Q: What does AM05 give for A15 Mo<sub>3</sub>Si in Pm-3n, #223?
A: The bulk modulus is 272 GPa.

Q: What does r2SCAN+D4 give for Ti3GeC2 in P63/mmc?
A: The bulk modulus is 191 GPa.
Experimentally, it has a bulk modulus of 179 GPa (anvil cell compression).

Q: What does rVV10 give for bismuth zinc oxyborate in Pba2?
A: The bulk modulus is 102 GPa.

Q: What does PBE0 give for cubic Mg<sub>2</sub>Ge?
A: The bulk modulus is 55 GPa.
As measured, it has a bulk modulus of 54.6 GPa (single crystal, from measured single-crystal elastic constants).

Task: estimate the MS2 result for AlB2-type TiB2 in P6/mmm.
Answer: bulk modulus 265 GPa
In experiments on it, the bulk modulus is 244 GPa.

Task: estimate the HSE06, Reuss's bound, as under hydrostatic pressure result for orthorhombic EuMnO<sub>3</sub>.
Answer: bulk modulus 149 GPa
As measured, it has a bulk modulus of 185 GPa (orthorhombic, 298 K, Birch-Murnaghan fit, K0' free, high-pressure synchrotron XRD).

Q: What does SCAN give for Ge?
A: The bulk modulus is 72 GPa.
Experiment gives it a bulk modulus of 75 GPa (diamond, 300 K).

Task: estimate the HSE06 result for CaTi2O4-type MgCr<sub>2</sub>O<sub>4</sub>.
Answer: bulk modulus 205 GPa
In experiments on MgCr2O4 (Cmcm), the bulk modulus is 185.4 GPa (with its pressure derivative fixed at 4, by x-ray diffraction under pressure).

Q: What does vdW-DF3-opt2 give for Mn5Si3-type Ti<sub>5</sub>Si<sub>3</sub>?
A: The bulk modulus is 145 GPa.
Experiment gives Ti5Si3 (P63/mcm) a bulk modulus of 140 GPa (single crystal, Hill average of elastic constants measured by resonance).

Q: What does BEEF-vdW, Reuss's bound, as under hydrostatic pressure give for diopside (CaMgSi2O6) in C2/c?
A: The bulk modulus is 95 GPa.
Measurements on it find a bulk modulus of 104.1 GPa (monoclinic clinopyroxene, single crystal, 300 K, single-crystal XRD in diamond anvil cell).

Q: What does revPBE+D3 give for alpha-AlO(OH)?
A: The bulk modulus is 153 GPa.
As measured, it has a bulk modulus of 145.3 GPa (ultrasonics by Haussühl).

Q: What does SCAN give for NaVSi2O6 in C2/c?
A: The bulk modulus is 127 GPa.
When it is measured, the bulk modulus is 114.7 GPa (single crystal, single-crystal XRD in diamond-anvil cell to 11 GPa).

Task: estimate the revPBE result for Cr<sub>2</sub>GaC in P6<sub>3</sub>/mmc, #194.
Answer: bulk modulus 153 GPa
In experiments on it, the bulk modulus is 188 GPa (powder, synchrotron XRD in a diamond anvil cell to 50 GPa).

Task: estimate the optB86b-vdW result for TmZn in Pm-3m.
Answer: bulk modulus 71 GPa
When it is measured, the bulk modulus is 70.7 GPa (300 K).

Task: estimate the r2SCAN result for Y3Ga5O12 in Ia-3d.
Answer: bulk modulus 176 GPa
In experiments on it, the bulk modulus is 175 GPa (garnet, single crystal, from measured elastic constants, Brillouin scattering).

Task: estimate the r2SCAN+rVV10 result for hcp Ho in P6<sub>3</sub>/mmc, #194.
Answer: bulk modulus 44 GPa
Experimentally, it has a bulk modulus of 40.2 GPa (hcp, 300 K).

Q: What does PBE+D3 give for cyanospinel K<sub>2</sub>Zn(CN)<sub>4</sub>?
A: The bulk modulus is 17 GPa.

Task: estimate the r2SCAN0 result for B2 TlBr.
Answer: bulk modulus 24 GPa
As measured, TlBr (Pm-3m) has a bulk modulus of 22.5 GPa.

Task: estimate the PET-MAD, Reuss's bound at 300 K, on a structure that the potential relaxed and DFT didn't result for c-BN.
Answer: bulk modulus 349 GPa
As measured, BN (F-43m) has a bulk modulus of 400 GPa (zinc blende, 300 K, adiabatic, derived from elastic constants).

Q: What does RPBE give for Li<sub>2</sub>GeO<sub>3</sub> in Cmc2<sub>1</sub>, #36?
A: The bulk modulus is 61 GPa.

Task: estimate the HSEsol result for CsCl-type MgAg.
Answer: bulk modulus 70 GPa
Experiment gives it a bulk modulus of 66.2 GPa (beta', single crystal, 250 K, from single-crystal elastic constants).

Q: What does B3LYP give for rhombohedral Bi in R-3m, #166?
A: The bulk modulus is 14 GPa.
In experiments on Bi (R-3m), the bulk modulus is 31.5 GPa (I).

Q: What does r2SCAN, Reuss's bound at 300 K give for NZP-type RbTi<sub>2</sub>(PO<sub>4</sub>)<sub>3</sub>?
A: The bulk modulus is 123 GPa.
In experiments on it, the bulk modulus is 104 GPa (R-3c, single crystal, high-pressure single-crystal XRD).

Task: estimate the optB88-vdW result for BiCuOSe in P4/nmm, #129.
Answer: bulk modulus 79 GPa
As measured, it has a bulk modulus of 83 GPa (powder, synchrotron XRD in diamond anvil cell).